According to PBEsol, the (100) surface plane of barium tantalum oxide BaTa2O6 [Pbam, No. 55] (6.1 Å film) has an electron affinity of 2.87 eV.
According to PBEsol, ordered Mg0.25Cd0.75O [P-43m, No. 215] has a volume of 14.9 Å³/atom.
According to PBEsol, the (10-10) surface plane of L11 CuNi (5.0 Å film) has a work function of 4.82 eV.
At the PBEsol level, a neutral S self-interstitial (S_i) in Ag2Ba2CS [P-6m2, No. 187] (24-atom cell) shows a largest shift of a host atom of 0.279 Å.
According to PBE, intermetallic AuCuSn2 [P-3m1, No. 164] has a density of states within about 0.2 eV of the Fermi level of 0.339 states/eV per atom, a mean Fermi velocity of 11.05 10⁵ m/s, a shear modulus (Hill average) of 26.68 GPa, a Young's modulus (Hill average) of 71.71 GPa, an elastic constant C11 of 102.3 GPa and an elastic constant C12 of 67.80 GPa.
According to r2SCAN, the (110) surface of Fe2CoNi2 [I4/mmm] (7.0 Å film) has a density of states within about 0.2 eV of the Fermi level of 0.952 states/eV per atom, a spin polarisation near the Fermi level of -68.00 % and a largest spin moment on one atom of 3.122 μB.
At the LDA level, the (110) surface plane of alpha-P2W (8.7 Å film) shows a work function of 4.99 eV.
According to PBE, a (001) film of InP (about 14 Å thick, with Al for the outermost In) has a mean distance to the nearest neighbour of 2.586 Å, a height between the outermost atoms of 10.91 Å and a distance from a replaced site to the nearest atom of the rest of the film of 2.433 Å.
According to PBE+D3, the (0001) surface plane of alpha-Ga2O3 (9.0 Å film) has an ionization energy of 6.89 eV.
According to rVV10, the (001) surface plane of rock-salt CZr [Fm-3m, No. 225] (9.3 Å film) has a density of states within about 0.2 eV of the Fermi level of 0.154 states/eV per atom.
At the PET-MAD-S 1.6+D3(BJ) (machine-learned potential) level, Al6AsP2Sb3 [Cm, No. 8] shows an energy of formation of -0.37 eV/atom.
At the PBEsol level, the (0001) surface of hcp Al [P63/mmc] (11.7 Å film) (remark: doubtful: it includes the strain energy of another functional's geometry) shows a surface energy of 0.91 J/m2. Experiment gives Al (fcc, Fm-3m) a mean surface energy of 1.14 J/m².
At the revPBE+D3(BJ) level, the (010) surface plane of ordered Mg0.5Zn0.5O [Pmc21, No. 26] (16.8 Å film) shows an electron affinity of 3.27 eV.
At the rev-vdW-DF2 level, substitutional Co on the Ru site (Co_Ru) in lanthanum ruthenium aluminum boride LaRu2Al2B [P4/mmm, No. 123] (1 in 8) shows a density of states within about 0.4 eV of the Fermi level of 0.427 states/eV per atom.
According to PBE, the (110) surface plane of hafnon (HfO4Si) (4.6 Å film) has an ionization energy of 7.83 eV.
At the PBEsol level, the (110) surface plane of intermetallic V2MnFe [P4/mmm, No. 123] (6.0 Å film) shows a density of states within about 0.2 eV of the Fermi level of 1.022 states/eV per atom, a spin polarisation near the Fermi level of -29.28 % and a largest spin moment on one atom of 0.985 μB.
According to PBEsol, the (010) surface of Li2LuBiS4 [C2/m] (3.8 Å film) has a calculated band gap of 2.86 eV.
According to PBE+D3(BJ), a sheet of AsI3 [P-31m] (4 layers) has an electron affinity of 4.07 eV.
According to HSE06@PBE, a thin film exposing the (11-20) face of ordered Cd0.5Hg0.5Te (about 7 Å thick ({110} on the underlying cubic axes), with S for the outermost Te) has a calculated smallest direct gap of 1.113 eV.
At the LAK level, a neutral Pt vacancy defect (v_Pt) in strontium platinum silver arsenide Sr2PtAgAs2 [P-6m2, No. 187] (24-atom cell) (remark: doubtful: the average over energy may be far from the value at the Fermi level itself, and can even change the other way) shows a density of states within about 0.4 eV of the Fermi level of 0.246 states/eV per atom.
At the LDA level, the (0001) surface plane of intermetallic ScSn3 [P63/mmc, No. 194] (8.4 Å film) (remark: doubtful) shows a density of states within about 0.2 eV of the Fermi level of 0.677 states/eV per atom.
At the PBE level, NbSiC2 [P63mc] shows a lattice constant a of 3.223 Å and a lattice constant c of 11.05 Å.
At the HSEsol level, geikielite (MgO3Ti) shows a calculated smallest direct gap of 5.232 eV. As measured, MgO3Ti (R-3) has a band gap of 3.7 eV (298 K).
According to LDA, Al2As3Ga4P3 [Cm, No. 8] has an energy of formation of -0.43 eV/atom.
According to HSE06@PBE, CaF2 [Fm-3m] has a calculated band gap of 9.49 eV. As measured, CaF2 (Fm-3m) has a band gap of 12.0 eV.
According to TPSS, Si5C3 [P3m1] (remark: doubtful: it includes the strain energy of another functional's geometry) has an energy of mixing from C and Si in the P63/mmc structure of 47.83 meV/atom.
According to PBEsol, the (001) surface plane of intermetallic SrPtIn2 [Cmcm, No. 63] (8.0 Å film) has a work function of 3.49 eV.
According to PBE, B2 AlNi has a density of states within about 0.4 eV of the Fermi level of 0.442 states/eV per atom.
At the HSEsol level, Bi2O8SbTa [Immm, No. 71] shows a calculated band gap of 1.25 eV.
According to SevenNet-l3i5 (machine-learned potential), cubic perovskite O3SrTi has a shear modulus (Hill average) of 99.72 GPa, a Young's modulus (Hill average) of 249.1 GPa, an elastic constant C11 of 300.5 GPa, an elastic constant C12 of 97.94 GPa, an elastic constant C44 of 98.69 GPa and a Poisson's ratio (Hill average) of 0.249. In the lab, O3SrTi (Pm-3m) shows a shear modulus of 116.8 GPa, a Young's modulus of 267 GPa, a C11 of 315.6 GPa (cubic, single crystal, 298 K), a C12 of 102 GPa (single crystal), a C44 of 123.6 GPa (cubic, single crystal) and a Poisson's ratio of 0.24.
According to PBEsol, the (110) surface plane of ruthenium cobalt silicide Ru2Co3Si5 [P4/mmm, No. 123] (4.1 Å film) has a work function of 5.10 eV.
According to r2SCAN, the indium antimonide In3Sb [Pmm2, No. 25] has an energy of formation of 0.05 eV/atom.